## L12 SnNi$_{3}$ (Pm-3m)
PBEsol results
volume: 12.4 Å³ per atom
experiment: volume 13.03 Å³/atom (diffraction)

## Y2RuZnB (P4/mmm)
MACE-MPA-0 (machine-learned potential) results
volume: 20.5 Å³ per atom

## Hf2OsAl3 (P63/mmc)
r2SCAN results
volume: 16.7 Å³ per atom

## tetragonal Al$_{2}$Co$_{2}$SiGe (P4mm), superlattice with a 1 + 1 repeat
PBEsol results
volume: 13.4 Å³ per atom

## orthorhombic Al$_{3}$CuNiCo (Pmmm), superlattice with a 1 + 1 repeat
PBEsol results
volume: 11.9 Å³ per atom

## orthorhombic CaSrRb$_{2}$AsP (Pmm2), superlattice with a 1 + 1 repeat
BEEF-vdW results
volume: 37.4 Å³ per atom

## SnZnHf4 (#129), superlattice with a 2 + 2 repeat
r2SCAN results
volume: 20.9 Å³ per atom

## Ta2SiGe3 (Amm2)
r2SCAN results
volume: 15.7 Å³ per atom

## monoclinic Cu$_{2}$SrBaSi$_{4}$ (C2/m), superlattice with a 2 + 2 repeat
r2SCAN results
volume: 20.3 Å³ per atom

## HgCdSTe (R3m)
PBEsol results
volume: 29.5 Å³ per atom

## tetragonal RuWTa$_{2}$Hf$_{2}$ (P4/mmm), superlattice with a 1 + 1 repeat
PBEsol results
volume: 17.4 Å³ per atom

## Y2SiGe (Amm2), 3 + 3 superlattice
PET-OMAD-S (machine-learned potential) results
volume: 21.5 Å³ per atom

## Sr2Ba2SeSTe2 (#25), superlattice with a 1 + 1 repeat
HSE06 results
volume: 36.3 Å³ per atom

## NaLiCa2Cl6 (R3), 2 + 2 superlattice
HSE06 results
volume: 25.3 Å³ per atom

## tetragonal Zn$_{2}$RhMn (P4/mmm)
MACE-MPA-0 (machine-learned potential) results
volume: 14.0 Å³ per atom

## tetragonal calcium tungsten oxide
PET-OMat-S (machine-learned potential) results
volume: 13.6 Å³ per atom
experiment: volume 13.03 Å³/atom (diffraction)